First-principles data

Task: estimate the DFT-PBEsol result for Sr2CuNi2 (#71) (remark: without LO-TO splitting).
Answer: maximum zone-center phonon frequency (no LO-TO splitting) 208 cm⁻¹

Q: What does DFT-r2SCAN give for hexagonal InGaO3 (remark: without LO-TO splitting)?
A: The maximum zone-center phonon frequency (no LO-TO splitting) is 675 cm⁻¹.

Q: What does DFT-HSE06 give for TiPd3Si8 (#221) (keeping the NiPd3Si8 lattice) (remark: without LO-TO splitting)?
A: The maximum zone-center phonon frequency (no LO-TO splitting) is 442 cm⁻¹.

Q: What does DFT-r2SCAN give for K2RbBiF6 (#146) (+3% biaxial (11-20) strain at constant perpendicular cell length) (remark: without LO-TO splitting)?
A: The maximum zone-center phonon frequency (no LO-TO splitting) is 415 cm⁻¹.

Task: estimate the DFT-r2SCAN result for Al4AsO3 (#139) (remark: without LO-TO splitting).
Answer: maximum zone-center phonon frequency (no LO-TO splitting) 758 cm⁻¹

Task: estimate the PET-MAD-S 1.6 (machine-learned potential) result for BaInAlTe4 (#125) (remark: without LO-TO splitting).
Answer: maximum zone-center phonon frequency (no LO-TO splitting) 321 cm⁻¹

Q: What does DFT-PBEsol give for Ti2MoSi (#40) (remark: without LO-TO splitting)?
A: The maximum zone-center phonon frequency (no LO-TO splitting) is 338 cm⁻¹.

Task: estimate the PET-OMat-S (machine-learned potential) result for YIn2S3 (P-3m1) (on the lattice of YSc2S3) (remark: without LO-TO splitting).
Answer: maximum zone-center phonon frequency (no LO-TO splitting) 279 cm⁻¹

Q: What does DFT-PBEsol give for Sr2Ru4Ge2AsP (#38) (+1% equibiaxial strain in (100)) (remark: without LO-TO splitting)?
A: The maximum zone-center phonon frequency (no LO-TO splitting) is 380 cm⁻¹.

Q: What does HSE12 give for RuCu (#51) (remark: without LO-TO splitting)?
A: The maximum zone-center phonon frequency (no LO-TO splitting) is 264 cm⁻¹.

Q: What does GFN1-xTB (tight binding) give for GeSi10C (#156) (remark: without LO-TO splitting)?
A: The maximum zone-center phonon frequency (no LO-TO splitting) is 642 cm⁻¹.

Task: estimate the DFT-PBEsol result for Heusler NbCo2Al (Fm-3m) (+4.5% shear strain between [001] and [110]) (remark: without LO-TO splitting).
Answer: maximum zone-center phonon frequency (no LO-TO splitting) 344 cm⁻¹

Task: estimate the HSE12s result for TaIr2Ni (#123) (remark: without LO-TO splitting).
Answer: maximum zone-center phonon frequency (no LO-TO splitting) 237 cm⁻¹

Task: estimate the SevenNet-l3i5 (machine-learned potential) result for BaMg4Ge2Si (P4/mmm) (remark: without LO-TO splitting).
Answer: maximum zone-center phonon frequency (no LO-TO splitting) 214 cm⁻¹

Q: What does r2SCAN+D3(BJ) give for ZrSSe (#11) (+1.5% biaxial (100) strain at constant perpendicular cell length) (remark: without LO-TO splitting)?
A: The maximum zone-center phonon frequency (no LO-TO splitting) is 309 cm⁻¹.

Task: estimate the DFT-r2SCAN result for disodium disulfide (NaS) (#2) (remark: without LO-TO splitting).
Answer: maximum zone-center phonon frequency (no LO-TO splitting) 464 cm⁻¹
As measured, NaS (P63/mmc) has a highest zone-centre phonon of 450 cm⁻¹ (powder, Raman).

Task: estimate the MACE-MPA-0 (machine-learned potential) result for Sc2GeS (#194) (remark: without LO-TO splitting).
Answer: maximum zone-center phonon frequency (no LO-TO splitting) 248 cm⁻¹

Q: What does DFT-r2SCAN give for Co2NiAl3 (#12) (-1.5% equibiaxial strain in (001)) (remark: without LO-TO splitting)?
A: The maximum zone-center phonon frequency (no LO-TO splitting) is 433 cm⁻¹.

Q: What does DFT-HSE06 give for Sc2HfGa (P4/mmm) (remark: without LO-TO splitting)?
A: The maximum zone-center phonon frequency (no LO-TO splitting) is 207 cm⁻¹.

Task: estimate the PET-OMat-S (machine-learned potential) result for NiIr7 (#225) (remark: without LO-TO splitting).
Answer: maximum zone-center phonon frequency (no LO-TO splitting) 203 cm⁻¹

Q: What does DFT-r2SCAN give for LiIBr2 (#194) (remark: without LO-TO splitting)?
A: The maximum zone-center phonon frequency (no LO-TO splitting) is 257 cm⁻¹.

Q: What does r2SCAN+D3(BJ) give for HfTaSnSe6 (#156) (remark: without LO-TO splitting)?
A: The maximum zone-center phonon frequency (no LO-TO splitting) is 275 cm⁻¹.

Task: estimate the DFT-PBEsol result for NiAlGe (#216) (pressure: 8 GPa) (remark: without LO-TO splitting).
Answer: maximum zone-center phonon frequency (no LO-TO splitting) 324 cm⁻¹

Q: What does SevenNet-l3i5 (machine-learned potential) give for InGaAl4N3P3 (#8) (+3% axial strain in the [100] direction) (remark: without LO-TO splitting)?
A: The maximum zone-center phonon frequency (no LO-TO splitting) is 624 cm⁻¹.